[HSE06@PBE] AlN, thin film exposing the (10-10) face, approximately 8 Å thick, with In on the outermost Al sites: computed direct band gap = 1.567 eV
[rev-vdW-DF2] As3H5O10 [P-1], ultrathin sheet, 2-layer stack: computed direct band gap = 3.167 eV
[DFT-LDA] AsP [R3m], (11-20) face, 5.4-Å-thick slab: computed direct band gap = 0.527 eV [experiment: bulk AsP (alloy, Cmce): band gap 0.23 eV (FTIR absorption)]
[HSE06 hybrid DFT] AsGa2N, thin film exposing the (11-20) face, thickness t ≈ 7 Å (ordered-cell indices), Sb substitution at the outermost As sites: computed direct band gap = 1.209 eV
[HSE06 hybrid DFT] wurtzite AsIn [P6_3mc]: computed direct band gap = 0.473 eV [experiment: AsIn (wurtzite, P63mc): band gap 0.48 eV (nanostructure, 10 K, polarized photocurrent spectroscopy)]
[HSE06@PBE] AlInO3 [R3m], (11-20) face, 4.9-Å-thick slab: computed direct band gap = 2.880 eV
[HSE06@PBE] brucite H2MgO2: computed direct band gap = 6.265 eV
[HSE06@PBE] pyrite-type AlHO2, (001) face, 11.9-Å-thick slab: computed direct band gap = 6.026 eV
[LAK] MoSe4W [Pmmn], ultrathin sheet, 2-layer stack: computed direct band gap = 1.507 eV [experiment: bulk MoSe4W (alloy, P63/mmc): smallest direct gap 1.6 eV (80 K, reflectance)]
[GGA-PBE] zinc blende BN, (110) face, 5.1-Å-thick slab: computed direct band gap = 3.264 eV [experiment: BN (hexagonal (h-BN), P63/mmc): smallest direct gap 6.45 eV (film, doped, 300 K, photocurrent excitation spectroscopy)]
[r2SCAN+D3(BJ)] SSe3Sn2 [Pc], ultrathin sheet, 1 monolayer: computed direct band gap = 1.303 eV
[WC] BiCsF6, thin film exposing the (11-20) face, approximately 8 Å thick, with H on the outermost F sites: computed direct band gap = 3.265 eV
[HSE06@PBE] chalcopyrite BeSiAs2 [I-42d], (110) surface, 3.8 Å film: computed direct band gap = 2.163 eV
[HSE06+D3(BJ)] MgO2Sn [P2_1/m]: computed direct band gap = 3.105 eV
[HSE06@PBE] 4H-SnS2 [P63mc], sheet, 3 layers: computed direct band gap = 2.365 eV [experiment: bulk SnS2 (CdI2 type (C6), P-3m1): smallest direct gap 2.88 eV (direct transition, optical absorption)]
[HSE03] Pb3S2Se [P-3m1]: computed direct band gap = 0.596 eV
[RPBE] BiTe2Tl [R-3m], (10-10) face, 7.9-Å-thick slab (remark: doubtful: the gap is so narrow that the bands may be crossed or inverted): computed direct band gap = 0.169 eV
[SCAN] Cd3S2Se [Imm2], (010) face, 12.6-Å-thick slab: computed direct band gap = 1.613 eV
[DFT-LDA] O2PbSn [Pmm2], ultrathin sheet, 2-layer stack: computed direct band gap = 1.448 eV
[HSE06@PBE] rock salt FRb, (001) face, 8.4-Å-thick slab: computed direct band gap = 6.856 eV [experiment: bulk FRb (rock salt, Fm-3m): band gap 10.3 eV (mostly low-temperature values)]
[r2SCAN+rVV10] KCNS [Pbcm], (010) surface, 6.6 Å film: computed direct band gap = 4.804 eV
[GGA-PBEsol] OsSbSe [P21/c]: computed direct band gap = 1.271 eV
[rVV10] O4Pt4S3Se [P3m1], ultrathin sheet, 1 monolayer: computed direct band gap = 1.125 eV
[HSE06@PBE] MgO6Sn5 [Pmm2], ultrathin sheet, 2-layer stack: computed direct band gap = 2.212 eV